First-principles data

r2SCANh run on chalcopyrite ZnSnAs2 (I-42d) finished: computed band gap = 0.82 eV; vs measured: band gap = 0.73 eV
mBJ run on rock-salt NiO, geometry optimized at the r²SCAN+U level finished: computed least direct gap = 4.76 eV; vs measured: NiO (R-3m): band gap = 4.0 eV (powder, O K-edge x-ray emission and absorption)
HSE06 run on ZrSe3 (P21/m), on the r2SCAN+rVV10 structure finished: computed band gap = 1.04 eV; vs measured: optical gap = 1.2 eV (ZrSe3 type, optical absorption)
PBE run on Ni2TaAl (Fm-3m) finished: lattice constant a = 5.986 Å; vs measured: a = 5.949 Å (Cu2MnAl type)
r2SCAN+D4 run on HoPt3 (Pm-3m) finished: lattice constant a = 4.064 Å; vs measured: a = 4.058 Å (ordered Cu3Au type)
optB86b-vdW run on CsYHgSe3 (Cmcm) finished: lattice constant a = 4.237 Å, lattice constant b = 15.823 Å, lattice constant c = 11.017 Å; vs measured: a = 4.223, b = 15.839, c = 10.997 Å (153 K, diffraction, on the paper's own axes)
r2SCAN0 run on α-Al2O3 (remark: of the electrons alone, at long wavelengths) finished: refractive index = 1.71, birefringence = 0.00555; vs measured: refractive index = 1.768 (corundum, at 589.3 nm, birefringent), size of the birefringence = 0.008 (sapphire, single crystal, at 1053 nm)
BLYP run on calcite CaCO3 (R-3c) finished: static dielectric constant = 8.1; vs measured: static permittivity = 8 (calcite, typical rounded value, at MHz to GHz)
HSEsol run on Tb4GaSbS9 (Aea2) finished: formation energy = -1.78 eV per atom
PBEsol run on PbVO2(SeO3)F (Pbca) finished: volume = 14.3 Å³ per atom; vs measured: volume = 14.46 Å³/atom (293 K, diffraction)
vdW-DF-cx run on wurtzite CdSe (P63mc) finished: formation energy = -0.54 eV per atom; vs measured: formation enthalpy = -32.6 kcal/mol (300 K)
AM05 run on fluorapatite (Ca5(PO4)3F) finished: bulk modulus = 84 GPa; vs measured: bulk modulus = 98 GPa (fluorapatite)